Compound; Space group; System; experiment; Method; Result
Cd₂CsAs₂H; I4mm, tetragonal; -; -; r2SCAN meta-GGA; net spin moment 0.00 Bohr magnetons per atom
Ruddlesden-Popper caesium tetrachlorocadmate; -; -; volume 33.36 Å³/atom (diffraction); r²SCAN+rVV10; average volume per atom 33.0 Å^3/atom
PbCdTaSb; P4/nmm, tetragonal; -; -; anisotropic Eliashberg theory in PBEsol; critical temperature within the anisotropic Migdal–Eliashberg formalism 2.2 K
AlNaSi₂S₆; Cc, monoclinic; temperature: 300; -; Boltzmann equation in r²SCAN; "avg. lattice thermal conductivity (LTC) at 300 K with the r2SCAN meta-GGA 0.89 W/(m K); κ_lat along the lowest-conductivity axis (T = 300 K, BTE, r²SCAN) 0.61 W/(m K); highest-to-lowest directional ratio of lattice thermal conductivity κl at 300 K obtained by solving the BTE with r2SCAN force constants 2.06; mean phonon Γ/ω at 300 K (r2SCAN BTE) 5.8 %; relative coherence contribution to the lattice thermal conductivity at 300 K (BTE, r2SCAN) 36 %"